Relaxed structures from a DFT study of vanadium (V, which isn't a vacancy) on Mo's site in MoTe2 (P63/mmc)

They can include metastable forms and reference structures, such as a clean host or a free molecule. Learned potentials proposed many of the starting structures, and made any amorphous part.

A periodic cell (Mo17Te36V, charge -1), relaxed in DD-RSH-CAM:
54
Lattice="10.6266 0 0 5.3133 9.2029 0 0 0 14.1809" pbc="T T T"
Te 1.746 1.017 1.802
Te 5.313 1.006 1.761
Te 8.877 1.023 1.807
Te 3.54 4.075 1.777
Te 7.087 4.08 1.771
Te 10.626 4.053 1.805
Te 5.313 7.142 1.777
Te 8.861 7.147 1.765
Te 12.392 7.146 1.756
Mo 3.559 2.023 3.545
Mo 7.053 2.036 3.545
V 10.625 2.026 3.545
Mo 5.313 5.092 3.545
Mo 8.841 5.119 3.545
Mo 12.403 5.124 3.545
Mo 7.096 8.143 3.545
Mo 14.146 8.135 3.545
Mo 10.626 8.161 3.545
Te 1.746 1.017 5.288
Te 5.314 1.006 5.329
Te 8.878 1.022 5.283
Te 3.54 4.076 5.314
Te 7.087 4.08 5.319
Te 10.626 4.053 5.287
Te 5.313 7.142 5.314
Te 8.862 7.147 5.325
Te 12.392 7.146 5.335
Te 3.54 2.03 8.857
Te 7.083 2.03 8.858
Te 10.625 2.03 8.858
Te 5.311 5.098 8.858
Te 8.854 5.097 8.858
Te 12.396 5.097 8.858
Te 7.082 8.166 8.858
Te 10.625 8.167 8.861
Te 14.168 8.167 8.857
Mo 1.774 1.012 10.635
Mo 5.315 1.014 10.636
Mo 8.857 1.012 10.636
Mo 3.544 4.078 10.636
Mo 7.086 4.079 10.636
Mo 10.628 4.079 10.636
Mo 5.315 7.147 10.636
Mo 8.856 7.146 10.636
Mo 12.402 7.146 10.635
Te 3.539 2.03 12.415
Te 7.083 2.03 12.415
Te 10.625 2.029 12.413
Te 5.311 5.097 12.413
Te 8.853 5.097 12.414
Te 12.396 5.096 12.413
Te 7.082 8.166 12.414
Te 10.625 8.165 12.411
Te 14.168 8.166 12.414

A periodic cell (Mo17Te36V, charge -1), relaxed in DD-RSH-CAM:
54
Lattice="10.6266 0 0 5.3133 9.2029 0 0 0 14.1809" pbc="T T T"
Te 5.323 0.997 1.75
Te 8.868 7.153 1.736
Te 12.39 7.161 1.749
Te 1.792 0.986 1.779
Te 8.859 1.01 1.784
Te 3.517 4.063 1.797
Te 7.083 4.072 1.778
Te 10.617 4.109 1.779
Te 5.31 7.144 1.779
Mo 3.588 1.981 3.545
Mo 7.049 2.019 3.545
V 10.626 2.03 3.545
Mo 5.307 5.093 3.545
Mo 8.817 5.165 3.545
Mo 12.379 5.165 3.545
Mo 7.122 8.1 3.545
Mo 14.142 8.139 3.545
Mo 10.623 8.163 3.545
Te 1.793 0.986 5.311
Te 5.324 0.995 5.341
Te 8.859 1.009 5.306
Te 3.517 4.063 5.294
Te 7.084 4.072 5.311
Te 10.617 4.107 5.311
Te 5.31 7.144 5.312
Te 12.391 7.16 5.341
Te 8.868 7.151 5.355
Te 3.54 2.03 8.857
Te 7.083 2.03 8.859
Te 10.625 2.031 8.859
Te 5.31 5.097 8.86
Te 8.853 5.097 8.858
Te 12.395 5.097 8.857
Te 7.082 8.165 8.859
Te 10.625 8.167 8.862
Te 14.167 8.167 8.858
Mo 1.775 1.011 10.635
Mo 5.315 1.014 10.636
Mo 8.858 1.012 10.636
Mo 3.542 4.077 10.636
Mo 7.087 4.079 10.636
Mo 10.629 4.081 10.636
Mo 5.315 7.147 10.636
Mo 8.856 7.146 10.636
Mo 12.402 7.145 10.636
Te 3.54 2.029 12.415
Te 7.084 2.03 12.413
Te 10.626 2.03 12.412
Te 5.31 5.096 12.412
Te 8.853 5.097 12.413
Te 12.396 5.097 12.414
Te 7.082 8.165 12.413
Te 10.626 8.165 12.41
Te 14.168 8.166 12.413

A periodic cell (Mo17Te36V, charge +1), relaxed in DD-RSH-CAM:
54
Lattice="10.6266 0 0 5.3133 9.2029 0 0 0 14.1809" pbc="T T T"
Te 5.329 1.03 1.707
Te 3.555 4.102 1.713
Te 7.102 4.106 1.715
Te 5.332 7.166 1.715
Te 8.878 7.173 1.706
Te 12.409 7.172 1.706
Te 1.76 1.042 1.762
Te 8.895 1.047 1.759
Te 10.637 4.076 1.763
Mo 3.575 2.049 3.472
V 10.626 2.04 3.476
Mo 7.065 2.056 3.474
Mo 5.318 5.113 3.477
Mo 8.85 5.149 3.477
Mo 12.415 5.139 3.473
Mo 7.112 8.153 3.476
Mo 10.641 8.188 3.479
Mo 14.169 8.155 3.473
Te 1.766 1.034 5.217
Te 8.886 1.038 5.221
Te 10.636 4.076 5.217
Te 5.328 1.027 5.268
Te 3.552 4.096 5.254
Te 7.097 4.102 5.254
Te 5.329 7.16 5.254
Te 8.879 7.171 5.268
Te 12.409 7.168 5.268
Te 3.555 2.051 8.92
Te 7.098 2.052 8.92
Te 10.639 2.05 8.918
Te 5.326 5.118 8.924
Te 8.868 5.119 8.921
Te 12.412 5.118 8.92
Te 7.097 8.186 8.921
Te 10.641 8.187 8.923
Te 14.183 8.186 8.921
Mo 1.789 1.035 10.699
Mo 5.33 1.037 10.701
Mo 8.873 1.036 10.7
Mo 3.557 4.101 10.704
Mo 7.104 4.102 10.703
Mo 10.644 4.101 10.698
Mo 5.33 7.17 10.703
Mo 8.872 7.17 10.703
Mo 12.417 7.169 10.702
Te 3.551 2.05 12.469
Te 7.096 2.051 12.467
Te 10.637 2.052 12.465
Te 5.323 5.119 12.466
Te 8.87 5.119 12.467
Te 12.404 5.12 12.469
Te 7.095 8.191 12.467
Te 10.639 8.189 12.464
Te 14.179 8.191 12.468
